Simulation summary

Formula & Symmetry & System & Method & Remark & Result & experiment \\
\hline
Ca₂N₂F & C2/c & on the lattice of Ba2N2F & LDA & - & electronic density of states near the Fermi level (within about 0.2 eV) 0.460 states/eV per atom & - \\
ZrPt₂O₆ & P-31m & - & r2SCAN & without LO-TO splitting & highest optical phonon frequency at Γ 744 cm⁻¹ & - \\
BaZrO3 & R-3c & - & LDA & - & calculated lowest direct band-gap energy E_dir 3.113 eV & BaZrO3 (cubic perovskite, Pm-3m): smallest direct gap = 4.89 eV (UV-visible transmittance) \\
ScAl5N6 & P3m1 & - & r2SCAN & - & effective mass of electrons 0.99 m0 & - \\
ordered GaP₀.₂₅As₀.₂₅Sb₀.₅ & Pmm2 & -1.5% uniaxial strain along [010] & PBEsol & - & strain energy 1.424 meV/atom; longitudinal stress in uniaxial tension (+) or compression (−) -1.323 GPa & - \\
CuPtF6 & R-3 & +1% uniaxial strain along [0001] & PBEsol & without LO-TO splitting & highest optical phonon frequency at Γ 556 cm⁻¹ & - \\
zirconium monotelluride & P4/nmm & +1.2% biaxial strain in the (001) plane & r2SCAN+D3(BJ) & - & unit cell dimension a 3.821 angstrom; c 6.970 angstrom; D_calc 7.140 g cm⁻³; mean nearest-neighbor separation 2.953 angstrom; shortest Zr nearest-neighbour distance 2.953 angstrom; longest Zr bond length in the first coordination shell 3.264 angstrom & - \\
NaLuRuH₆ & F-43m & - & r2SCAN+D3(BJ)-ATM & - & calculated bandgap 3.02 eV & - \\
ordered ZnS₀.₂₅Se₀.₂₅Te₀.₅ & P3m1 & - & Stillinger-Weber (force field) & - & bulk modulus B 86 GPa & - \\
Zn₂PtAg & P4/mmm & - & PBEsol & - & Drude plasma energy ħω_p averaged over directions 7.914 eV; intraband plasma frequency ωp (E ∥ ab) 8.789 eV; c-axis unscreened plasma energy 5.781 eV; ⟨ρλ⟩ (orientational average) 8.997 10⁻¹⁶ Ω m²; ρλ figure of merit for basal-plane transport 7.290 10⁻¹⁶ Ω m²; product of resistivity and electron mean free path along the c direction 16.92 10⁻¹⁶ Ω m² & - \\
ordered Hg₀.₂Zn₀.₈S₀.₂Te₀.₈ & R3m & +0.5% uniaxial strain along [1-100] & HSE06 & - & calculated lowest direct band-gap energy E_dir 0.690 eV; strain energy 0.124 meV/atom; longitudinal stress in uniaxial tension (+) or compression (−) 0.280 GPa & - \\
LaRu2Si2N & I4/mmm & -1.5% uniaxial strain along [110] & HSE06 & - & electronic density of states near the Fermi level (within about 0.2 eV) 0.146 states/eV per atom; strain energy 2.551 meV/atom; longitudinal stress in uniaxial tension (+) or compression (−) -3.356 GPa & - \\
TaNb₂Ru₃Ni₃Cu₃ & P-1 & - & r2SCAN & - & calculated bandgap 0.00 eV & - \\
Cu2ZnSiSTe3 & Cm & - & PBEsol & - & bulk modulus B 65 GPa & - \\
AgCaSbO4 & I-4 & - & r2SCAN & - & D_calc 4.087 g cm⁻³; mean nearest-neighbor separation 2.006 angstrom; unit cell dimension a 5.768 angstrom; average distance from the Ca site to its 4 nearest neighbors 2.244 angstrom & - \\
Zr₄TiZn & P4/mmm & - & r2SCAN+SOC & - & electronic density of states near the Fermi level (within about 0.2 eV) 1.214 states/eV per atom & - \\
Y₂LiSn & P4/mmm & - & r2SCAN & - & electronic density of states near the Fermi level (within about 0.2 eV) 0.760 states/eV per atom; Fermi-surface average of vF 3.337 10⁵ m/s; Drude plasma energy ħω_p averaged over directions 3.332 eV; intraband plasma frequency ωp (E ∥ ab) 3.460 eV; c-axis unscreened plasma energy 3.059 eV; ⟨ρλ⟩ (orientational average) 17.46 10⁻¹⁶ Ω m² & - \\
ordered Mg₀.₂Cd₀.₄Zn₀.₄S & Imm2 & - & HISS & - & calculated bandgap 3.33 eV & - \\
WSi & P4/nmm & +2% uniaxial strain along [100] & PET-OMAD-S (machine-learned potential) & - & softest optical mode frequency at q = 0 (negative if unstable) 160.4 cm⁻¹ & - \\
SrMgZnGa2 & I-4m2 & +1.5% biaxial strain in the (110) plane, other dimensions held & r2SCAN & - & electronic density of states near the Fermi level (within about 0.2 eV) 0.413 states/eV per atom; strain energy 3.608 meV/atom; mean in-plane stress σ∥ (positive = tensile) 1.707 GPa & - \\
MgCuSe2 & Cm & - & r2SCAN & - & E_form -0.74 eV/atom & - \\
Rb3K3OTe2 & Fmm2 & - & PBEsol & - & softest optical mode frequency at q = 0 (negative if unstable) 24.87 cm⁻¹; average ε∞ 4.371; n∞ (orientational average) 2.091 & - \\
Sr₂PdPtP₂ & Pc & - & SOGGA & - & V/N 20.8 A^3/atom & - \\
ordered Rb₀.₅K₀.₅LiTe & P4mm & - & PBEsol & - & isotropic shear modulus μ (Hill approximation) 11.70 GPa; isotropic Young's modulus in the Voigt–Reuss–Hill (VRH) scheme 29.46 GPa; second-order elastic constant C11 40.45 GPa; second-order elastic constant C12 8.64 GPa; second-order elastic constant C13 13.91 GPa & - \\